First-principles data

1. MgH₆Cu₃O₆Cl₂ in P3̄m1, trigonal: HSE06 cell length a 6.274 angstrom, lattice constant c 5.806 angstrom [experiment: a = 6.273, c = 5.747 Å (293 K, diffraction)]
2. (112̄0)-oriented AuIn₂Sn₂Sb surface in R3̄m, rhombohedral, 5.4 Å thick: HSEsol (remark: doubtful) near-Fermi-level density of states (DOS, window half-width ≈ 0.2 eV) 0.494 states/eV per atom